DFT results

Calculations on Al2BiLaO6 (R3) with DFT (LDA) yield a V/N of 10.6 Å³/atom. In experiments on RbF (Fm-3m), the volume is 22.43 Å³/atom (diffraction). With SevenNet-0 (machine-learned potential), we obtain for rock-salt RbF (Fm-3m) a V/N of 23.5 Å³/atom. Calculations on LaCeSb2Te2 (P4mm) (ε_[100] = -1%, uniaxial) with DFT-PBEsol yield a V/N of 28.9 Å³/atom. Calculations on ordered Sc0.4In0.2Al0.4N (R-3m) with DFT-PBEsol yield a V/N of 10.3 Å³/atom. With GFN1-xTB (tight binding), we obtain for AlB3P4 (Imm2) a V/N of 17.1 Å³/atom. With DFT-r2SCAN, we obtain for NbTa5N3 (Cm) a V/N of 13.4 Å³/atom. Calculations on AgInOS (P3m1) (at 1 GPa) with DFT-PBEsol yield a V/N of 18.9 Å³/atom. With DFT (LDA), we obtain for Ga2SbCl (P-6m2) (at a pressure of 2 GPa) a V/N of 22.8 Å³/atom. Calculations on MnZn4S5 (P3m1) (-1.6% biaxial strain in the (11-20) plane) with MACE-MPA-0+D3(BJ) (machine-learned potential) yield a V/N of 19.5 Å³/atom. Calculations on InSb3Se3Te3 (Cm) with optB88-vdW yield a V/N of 31.0 Å³/atom. In the lab, MnSe (P63mc) shows a volume of 24.70 Å³/atom (diffraction). Calculations on manganese(II) selenide (R-3m) with PBEsol+U yield a V/N of 20.0 Å³/atom. With DFT-PBE, we obtain for B2AlP2As (P3m1) (ε_[0001] = +2.4%, uniaxial) a V/N of 15.6 Å³/atom. When Si (Fd-3m) is measured, the volume is 20.02 Å³/atom (300 K, diffraction). With DFT-PBEsol, we obtain for silicon (C2/m) a V/N of 20.8 Å³/atom. In the lab, PtZrGe (Pnma) shows a volume of 16.91 Å³/atom (295 K, diffraction). With SCAN, we obtain for PtZrGe (F-43m) a V/N of 19.1 Å³/atom. With PET-OMat-S (machine-learned potential), we obtain for Zn4MnSe5 (R3m) a V/N of 24.1 Å³/atom. Calculations on ordered Hf0.25Zr0.75C (Pm-3m) with PW91 yield a V/N of 12.9 Å³/atom. Calculations on ordered W0.5Mo0.5N (Pmm2) (ε_[100] = +1.5%, uniaxial) with DFT-r2SCAN yield a V/N of 10.3 Å³/atom. Calculations on PdNa2C2 (P-3m1) (at a pressure of 10 GPa) with DFT-PBEsol yield a V/N of 14.8 Å³/atom. Calculations on ordered CdS0.5Se0.5 (R3m) with DFT-PBE yield a V/N of 27.9 Å³/atom. With DFT-PBEsol, we obtain for TiPbLa2O6 (R-3) a V/N of 14.7 Å³/atom. When Al2YSi2 (P-3m1) is measured, the volume is 20.06 Å³/atom (diffraction). With DFT-r2SCAN, we obtain for Al2YSi2 (P-3m1) a V/N of 20.0 Å³/atom. Calculations on InGaN2 (P3m1) with DFT (LDA) yield a V/N of 13.2 Å³/atom. With PBE+D3(BJ), we obtain for AlAgSi2N4 (I-4) a V/N of 10.6 Å³/atom. With MACE-MPA-0+D3(BJ) (machine-learned potential), we obtain for Sc2La3N5 (C2/m) (at a pressure of 1.5 GPa) a V/N of 15.1 Å³/atom. Calculations on V3MoO8 (Cm) (at a pressure of 6 GPa) with MACE-MPA-0 (machine-learned potential) yield a V/N of 12.1 Å³/atom. With SevenNet-l3i5 (machine-learned potential), we obtain for Fe3Pd3CoMn (Pmm2) a V/N of 13.5 Å³/atom. With DFT-PBE, we obtain for ordered Mg0.5Zn0.5WO4 (P2) ((001)-plane biaxial strain: +2%) a V/N of 11.7 Å³/atom. With DFT-PBEsol, we obtain for Cd2Hg5S7 (R3m) a V/N of 25.3 Å³/atom. Experiment gives KNbO3 (P4mm) a volume of 12.98 Å³/atom (diffraction). With DFT-PBE, we obtain for potassium niobium oxide (P4mm) a V/N of 13.4 Å³/atom. Calculations on Co2Rb3F9 (P6_3/mmc) with PBE+U yield a V/N of 16.9 Å³/atom. Calculations on Pd3CoGeSi3 (Pm) (at a pressure of 8 GPa) with DFT-r2SCAN yield a V/N of 13.7 Å³/atom. With PET-OMat-S (machine-learned potential), we obtain for ordered In0.5Ga0.5As0.375Sb0.625 (Pmm2) a V/N of 30.7 Å³/atom.